First-principles data

formula, space group, system, observed, method, remark, result
Na2Ba2H3F3, P-4m2, at 6 GPa, -, PBEsol, -, average volume per atom 13 A^3/atom
Ta4WVC6, P3m1, -, -, PBE, -, electronic density of states near the Fermi level (within about 0.4 eV) 0.383 states/eV per atom
K2PbNiAs2, Cmce, -, -, PBE, -, net magnetic moment μ 0.0 Bohr magnetons per atom
MgCdZnO3, Cm, +1% (001) biaxial strain, -, r2SCAN, doubtful, hole effective mass m_h* harmonically averaged over directions 0.843 m₀
RuCoPtSi6, P3m1, at the lattice parameters of RuCoNiSi6, -, PBE, -, mean distance to the closest neighbouring atom 2.314 Å; average Pt-site bond length (8 nearest neighbors) 2.444 Å
MgZrO3, I4/mcm, at the lattice parameters of MgTiO3, -, PBE, -, mean distance to the closest neighbouring atom 2.001 Å; average Zr-site bond length (6 nearest neighbors) 1.974 Å
ordered In0.25Ga0.75Te, P3m1, at the lattice parameters of InGa3Se4, -, SevenNet-0+D3(BJ) (machine-learned potential), -, lowest zone-center optical phonon frequency (negative if imaginary) 13.74 1/cm
fluorite MgF2, Fm-3m, -, "MgF2 (P42/mnm): optical gap 11.8 eV (single crystal, approximate one-photon absorption edge)", HSEsol, -, calculated E_gap 8.2 eV
Y2VN2O2, P-6m2, at 2.5 GPa, -, HSE06, -, largest on-site spin moment 1.138 μ_B
8H-ZnS, P63mc, +1.6% biaxial strain in the (0001) plane, unstrained ZnS (phase not stated): hole mass 0.57 m_e (average weighted mass), r2SCAN, -, hole effective mass m_h* harmonically averaged over directions 0.412 m₀; energy difference ΔE with respect to the unstrained lattice 4.860 meV per atom; mean biaxial stress (tension positive) 2.595 GPa
rock salt PbTe, Fm-3m, -, volume 33.73 Å³/atom (diffraction), PBE, -, average volume per atom 35 A^3/atom
InBNAs, P3m1, at the lattice parameters of InBNP, -, rev-vdW-DF2, -, calculated E_gap 0.0 eV
Zn2PbSn, Pm, -2% (001) biaxial strain, -, LAK, -, electronic density of states near the Fermi level (within about 0.2 eV) 0.376 states/eV per atom; average band velocity magnitude at E_F 11.63 10⁵ m/s
hcp Ag, P63/mmc, -, -, SCAN, -, electronic density of states near the Fermi level (within about 0.2 eV) 0.282 states/eV per atom
Mn2GeO2, -, 2D sheet, -, PBEsol, -, net magnetic moment μ 1.1 Bohr magnetons per atom
Mg2HfTiO6, P4/mmm, -, -, PBEsol, -, density 5.071 g/cc; mean distance to the closest neighbouring atom 2.069 Å; unit-cell edge length a 3.945 Å; c lattice constant 7.806 Å; average Hf-site bond length (6 nearest neighbors) 1.996 Å
SnSi2Ge3, C222, -2% (001) biaxial strain, -, HSE06@PBE, -, calculated minimum direct band gap 0.697 eV
anatase TiO2, -, external pressure of 6 GPa, "TiO2 (I41/amd) at ambient pressure: volume 11.35 Å³/atom (298 K, diffraction)", SevenNet-l3i5+D3(BJ) (machine-learned potential), -, average volume per atom 11 A^3/atom
CoPt2NiSi4, Pm, -, -, PET-OMat-S (machine-learned potential), -, Voigt–Reuss–Hill shear modulus 77.41 GPa; Hill-averaged Young's modulus 202.7 GPa
InGaS3, R3c, -, -, PBE, -, formation enthalpy -0.5 eV per atom
Sc4O4TeSe, Cmmm, -, -, SevenNet-l3i5 (machine-learned potential), -, lowest zone-center optical phonon frequency (negative if imaginary) -94.60 1/cm
AgCo2Sn, F-43m, -, -, PBE, -, formation enthalpy 0.3 eV per atom
AlBNP, P3m1, -, -, PBE, -, calculated minimum direct band gap 1.302 eV
Ta2O5, Pmmn, -, -, PBE, doubtful: it includes the strain energy of another functional's geometry, ΔE relative to I4/mmm -111.2 meV per atom